Simulation summary

We ran r2SCAN+rVV10 on Hf4BN3 (Pm-3m) and found that its atomic volume is 12.0 A^3/atom.
We ran r²SCAN on YBi3O6 (R-3) and found that its atomic volume is 17.3 A^3/atom.
When CuBe2GaTe4 (I-4) is calculated with HSE, the atomic volume is 24.8 A^3/atom.
When Mg7Hf2Ni2 (Cmmm) is calculated with r²SCAN, the atomic volume is 20.0 A^3/atom.
We ran r²SCAN on KCuTe2 (P21/c) and found that its atomic volume is 33.1 A^3/atom.
We ran r2SCAN+rVV10 on YSc2N3 (P-3m1) and found that its atomic volume is 12.4 A^3/atom.
When Zr6P2O (C2/m) is calculated with LDA, the atomic volume is 16.9 A^3/atom.
We ran r2SCAN+rVV10 on BiCuTe2 (Pnma) and found that its atomic volume is 29.7 A^3/atom.
When Sr2AlO3Br (P4/nmm) is calculated with r²SCAN, the atomic volume is 16.5 A^3/atom.
We ran r2SCAN0 on B1 SrO and found that its atomic volume is 16.9 A^3/atom. Measurements on it find a volume of 17.01 Å³/atom (diffraction).
When K2Hg6Sn (P-3m1) is calculated with r2SCAN+rVV10, the atomic volume is 27.9 A^3/atom.
When Lu2CdS4 (Fd-3m) is calculated with r2SCAN+rVV10, the atomic volume is 23.9 A^3/atom. Experimentally, it has a volume of 23.41 Å³/atom (diffraction).
We ran r²SCAN on LaWN3 (R3c) and found that its atomic volume is 13.0 A^3/atom.
We ran HSE on Bi4Cu4W7TeO32 (P1) and found that its atomic volume is 13.6 A^3/atom.
When FeAlB (Pmma) is calculated with r²SCAN, the atomic volume is 9.7 A^3/atom.
When Sc5Se7 (P-1) is calculated with r2SCAN+rVV10, the atomic volume is 23.0 A^3/atom.
When ScHf5N4 (C2/m) is calculated with r2SCAN+rVV10, the atomic volume is 13.8 A^3/atom.
When Ba3Fe2O6 (R-3c) is calculated with r2SCAN+U, the atomic volume is 18.4 A^3/atom.
When NaCaIrH6 (F-43m) is calculated with r²SCAN, the atomic volume is 10.3 A^3/atom.
When Zr2Ni4Zn3 (C2/m) is calculated with r²SCAN, the atomic volume is 13.8 A^3/atom.
When La4AuI5 (C2/m) is calculated with r2SCAN+rVV10, the atomic volume is 38.3 A^3/atom.
When InGaSeS (R3m) is calculated with r2SCAN+rVV10, the atomic volume is 25.4 A^3/atom.
When LiSnP (P63mc) is calculated with r2SCAN+rVV10, the atomic volume is 22.1 A^3/atom.
When LiZn2GaSe4 (I-42m) is calculated with r²SCAN, the atomic volume is 22.9 A^3/atom.